dhcp Co [P63/mmc], spins alternating (11-20) planes / DFT (PBEsol) / V/N: 9.8 A^3/atom; vs experiment: Co (Fm-3m): volume = 11.13 Å³/atom (diffraction)
CoGeO3 [R32], spins ferromagnetic / DFT (PBEsol) / V/N: 9.6 A^3/atom; vs experiment: CoGeO3 (C2/c): volume = 11.11 Å³/atom (diffraction)